At the GGA-PBE level, pyrite IrTe2 (+1.5% uniaxial deformation along [111]) shows a N(E) within ~0.4 eV of EF of 0.672 states/eV per atom, an E_strain of 1.981 meV/atom and a σ (uniaxial, tension positive) of 1.817 GPa.

According to AM05, Nb2TaZrN4 in P-6m2 (-1.5% uniaxial deformation along [0001]) has a N(E) within ~0.2 eV of EF of 0.233 states/eV per atom.

At the AM05 level, TaTiGe2Si2 in F222 shows a N(E) within ~0.2 eV of EF of 0.281 states/eV per atom.

At the GGA-PBEsol level, SnSrO3 in Imma (-3% isotropic strain within the (001) plane) shows a minimum optical phonon frequency ω_min at the Γ point (imaginary modes negative) of 98.96 cm^-1, an ε∞ (isotropic average) of 4.329 and a direction-averaged n(0) of 2.081.

According to GGA-PBEsol, a sheet of SnSe (on the lattice of GeSe) has an average nearest-neighbor distance ⟨dNN⟩ of 2.722 Å, a height difference Δz between the highest and lowest atoms of 3.398 Å and an avg. NN distance at the Sn site (3 neighbors) of 2.845 Å.

At the PW91+U level, FeLaO3 in P3m1 shows a harmonic mean of the directional hole effective masses of 1.644 m_e and a maximum local spin moment of 4.248 μ_B. Experiment gives FeLaO3 (orthorhombic perovskite, Pnma) an ordered moment of 4.6 μB (for Fe).

According to r²SCAN, Bi2RuScO6 in P4/mmm (at 8 GPa) has a theoretical band gap Eg of 0.00 eV.

According to GGA-PBE, Ga3B3N5As in Cm (+1.6% uniaxial deformation along [100]) has a volume of 11.7 A^3/atom.